DFT results

DFT (PBEsol) run on ordered InP0.5As0.5 (Pm) finished: lattice parameter along the a axis = 7.312 Å, unit cell dimension b = 4.225 Å, unit-cell parameter c = 10.34 Å, mass density = 5.232 g/cc, mean nearest-neighbour distance = 2.572 Å
DFT (PBEsol) run on RhPt (R-3m) finished: lattice parameter along the a axis = 2.728 Å, unit-cell parameter c = 13.28 Å, mass density = 17.35 g/cc, mean nearest-neighbour distance = 2.716 Å, shortest Rh–neighbor distance in the first coordination shell = 2.716 Å, longest Rh–neighbour distance in the first coordination sphere = 2.728 Å
DFT (PBEsol) run on ordered Ga0.25Al0.75N (P-43m), P = 4 GPa finished: lattice parameter along the a axis = 4.381 Å, mass density = 4.082 g/cc, mean nearest-neighbour distance = 1.891 Å, shortest Ga–neighbor distance in the first coordination shell = 1.937 Å, longest Ga–neighbour distance in the first coordination sphere = 1.937 Å, volume change = -1.921 %
DFT (PBEsol) run on ordered Hf0.5Zr0.5Sn0.5Si0.5O4 (Pmmm) finished: lattice parameter along the a axis = 3.092 Å, unit cell dimension b = 6.601 Å, unit-cell parameter c = 6.702 Å, mass density = 6.609 g/cc, mean nearest-neighbour distance = 1.964 Å, shortest Zr–neighbor distance in the first coordination shell = 2.039 Å
DFT (PBE) run on ordered AlSe0.5S0.5 (Pmn2_1) finished: lattice parameter along the a axis = 3.748 Å, unit cell dimension b = 5.811 Å, unit-cell parameter c = 9.365 Å, mass density = 2.687 g/cc, mean nearest-neighbour distance = 2.354 Å, shortest Se–neighbor distance in the first coordination shell = 2.435 Å
r²SCAN+rVV10 run on Ge2Ga2Te5 (P-3m1) finished: lattice parameter along the a axis = 4.091 Å, unit-cell parameter c = 16.66 Å, mass density = 6.345 g/cc, mean nearest-neighbour distance = 2.812 Å, shortest Te–neighbor distance in the first coordination shell = 2.714 Å, longest Te–neighbour distance in the first coordination sphere = 3.063 Å
DFT (PBE) run on lutetium orthoaluminate (C2/m) finished: lattice parameter along the a axis = 11.32 Å, unit cell dimension b = 3.142 Å, unit-cell parameter c = 6.816 Å, mass density = 7.088 g/cc, mean nearest-neighbour distance = 1.966 Å, cell angle beta (conventional cell) = 104.9 °; vs experiment: LuAlO3 (perovskite, Pnma): density = 8.3 g/cm³ (single crystal, Ce-activated)
DFT-LDA run on zinc-blende SiGe (F-43m), at 4 GPa finished: lattice parameter along the a axis = 5.418 Å, mass density = 4.205 g/cc, mean nearest-neighbour distance = 2.346 Å, shortest Si–neighbor distance in the first coordination shell = 2.346 Å, longest Si–neighbour distance in the first coordination sphere = 2.346 Å, volume change = -4.173 %
rev-vdW-DF2 run on Ga4B2N3P3 (P3m1) finished: lattice parameter along the a axis = 3.092 Å, unit-cell parameter c = 19.38 Å, mass density = 4.508 g/cc, mean nearest-neighbour distance = 1.980 Å, shortest Ga–neighbor distance in the first coordination shell = 1.915 Å, longest Ga–neighbour distance in the first coordination sphere = 2.879 Å
DFT (PBE) run on Co3NiSi8 (Cmmm) finished: lattice parameter along the a axis = 7.602 Å, unit cell dimension b = 10.74 Å, unit-cell parameter c = 3.790 Å, mass density = 4.939 g/cc, mean nearest-neighbour distance = 2.314 Å, shortest Co–neighbor distance in the first coordination shell = 2.308 Å
PBE+D3(BJ) run on ordered InTe0.5Se0.25S0.25 (P3m1), [11-20] axis strained uniaxially by +0.5% finished: lattice parameter along the a axis = 4.147 Å, unit-cell parameter c = 16.68 Å, mass density = 5.500 g/cc, mean nearest-neighbour distance = 2.715 Å, shortest Te–neighbor distance in the first coordination shell = 2.810 Å, longest Te–neighbour distance in the first coordination sphere = 2.815 Å
PBE+U run on EuRe6Fe6 (Immm) finished: lattice parameter along the a axis = 5.002 Å, unit cell dimension b = 8.796 Å, unit-cell parameter c = 8.874 Å
r2SCAN meta-GGA run on ZrTaWN3 (P3m1), P = 10 GPa finished: lattice parameter along the a axis = 3.108 Å, unit-cell parameter c = 7.608 Å, mass density = 13.00 g/cc, mean nearest-neighbour distance = 2.170 Å, shortest W–neighbor distance in the first coordination shell = 2.138 Å, longest W–neighbour distance in the first coordination sphere = 2.205 Å
rev-vdW-DF2 run on ordered W0.5Mo0.5Te2 (P-6m2) finished: lattice parameter along the a axis = 3.549 Å, unit-cell parameter c = 14.11 Å, mass density = 8.526 g/cc, mean nearest-neighbour distance = 2.741 Å, shortest Mo–neighbor distance in the first coordination shell = 2.738 Å, longest Mo–neighbour distance in the first coordination sphere = 2.738 Å
DFT (PBEsol) run on molybdenum boron carbide (I-4m2), -2% (001) biaxial strain finished: lattice parameter along the a axis = 3.038 Å, unit-cell parameter c = 17.16 Å, mass density = 9.006 g/cc, mean nearest-neighbour distance = 2.037 Å, shortest Mo–neighbor distance in the first coordination shell = 2.264 Å, longest Mo–neighbour distance in the first coordination sphere = 2.495 Å; vs experiment: unstrained Mo2BC (Cmcm): density = 8.74 g/cm³ (from unit cell)
DFT-LDA run on ScInAlN3 (P3m1) finished: lattice parameter along the a axis = 3.099 Å, unit-cell parameter c = 7.553 Å, mass density = 6.048 g/cc, mean nearest-neighbour distance = 2.155 Å, shortest N–neighbor distance in the first coordination shell = 2.093 Å, longest N–neighbour distance in the first coordination sphere = 2.291 Å
r2SCAN meta-GGA run on copper antimony disulphide (R3m) finished: lattice parameter along the a axis = 3.743 Å, unit-cell parameter c = 21.65 Å, mass density = 4.730 g/cc, mean nearest-neighbour distance = 2.365 Å; vs experiment: CuSbS2 (chalcostibite, Pnma): density = 4.95 g/cm³ (natural mineral)
DFT (PBE) run on Ti2NbTa2C5 (R3m), -1.5% (0001) biaxial strain finished: lattice parameter along the a axis = 3.087 Å, unit-cell parameter c = 38.63 Å, mass density = 9.542 g/cc, mean nearest-neighbour distance = 2.192 Å, shortest C–neighbor distance in the first coordination shell = 2.167 Å, longest C–neighbour distance in the first coordination sphere = 2.223 Å
DFT-LDA run on MgSiO3 (C2/m), -3% biaxial strain in the (100) plane finished: lattice parameter along the a axis = 12.66 Å, unit cell dimension b = 2.797 Å, unit-cell parameter c = 5.402 Å, mass density = 3.532 g/cc, mean nearest-neighbour distance = 1.674 Å, shortest Si–neighbor distance in the first coordination shell = 1.579 Å; vs experiment: unstrained MgSiO3 (enstatite, Pbca): density = 3.2 g/cm³ (298 K)
DFT (PBEsol) run on Mo3Fe3Sn2 (Amm2), +2.4% uniaxial strain along [001] finished: lattice parameter along the a axis = 4.431 Å, unit cell dimension b = 5.470 Å, unit-cell parameter c = 10.10 Å, mass density = 9.397 g/cc, mean nearest-neighbour distance = 2.594 Å, shortest Sn–neighbor distance in the first coordination shell = 2.742 Å
DFT (PBEsol) run on HfTiSi2 (Pmc21), -2% uniaxial strain along [010] finished: lattice parameter along the a axis = 3.710 Å, unit cell dimension b = 5.004 Å, unit-cell parameter c = 6.726 Å, mass density = 7.515 g/cc, mean nearest-neighbour distance = 2.505 Å, shortest Ti–neighbor distance in the first coordination shell = 2.609 Å
DFT (PBEsol) run on nickeline (NiAs) (P63/mmc), -1% biaxial strain in the (0001) plane finished: lattice parameter along the a axis = 3.565 Å, unit-cell parameter c = 5.000 Å, mass density = 8.065 g/cc, mean nearest-neighbour distance = 2.408 Å, shortest As–neighbor distance in the first coordination shell = 2.408 Å, longest As–neighbour distance in the first coordination sphere = 2.408 Å; vs experiment: unstrained NiAs (niccolite, P63/mmc): a = 3.618, c = 5.034 Å (298 K, X-ray diffraction); unstrained NiAs (niccolite, hexagonal, P63/mmc): density = 7.77 g/cm³
DFT (PBE) run on MoCoGe (P-62m) finished: lattice parameter along the a axis = 6.090 Å, unit-cell parameter c = 3.820 Å, mass density = 9.239 g/cc, mean nearest-neighbour distance = 2.442 Å
DFT (PBE) run on rubidium manganese tribromide (P6_3/mmc), in the ferromagnetic phase finished: lattice parameter along the a axis = 7.634 Å, unit-cell parameter c = 6.554 Å, mass density = 3.817 g/cc, mean nearest-neighbour distance = 2.920 Å; vs experiment: RbMnBr3 (CsNiCl3 type, P63/mmc): density = 4 g/cm³ (X-ray diffraction); RbMnBr3 (P63/mmc): a = 7.56, c = 6.35 Å (diffraction)